With r2SCAN, we obtain for Li2Ag (space group P6/mmm) a formation energy of -0.1 eV/atom. As measured, HgO (P3121) has a formation enthalpy of -89.54 kJ/mol, or -0.464 eV/atom (red hexagonal). Calculations on cinnabar-type HgO (space group P3121) with rev-vdW-DF2 yield a formation energy of -0.4 eV/atom. With r2SCAN+rVV10, we obtain for AgSbO3 (space group Fd-3m) a formation energy of -1.2 eV/atom. In experiments on LiAlH4 (P21/c), the formation enthalpy is -118.9 kJ/mol. Calculations on LiAlH4 (space group Cmmm) with r2SCAN yield a formation energy of -0.2 eV/atom. Calculations on K3BeF5 (space group I4/mcm) with r2SCAN+rVV10 yield a formation energy of -3.3 eV/atom. Calculations on InSbO4 (space group I41md) with r2SCAN+rVV10 yield a formation energy of -1.8 eV/atom. Calculations on LiScPd3 (space group Cmmm) with r2SCAN yield a formation energy of -0.7 eV/atom. Calculations on LaNiIn3Sn (space group Cmcm) with r2SCAN yield a formation energy of -0.5 eV/atom.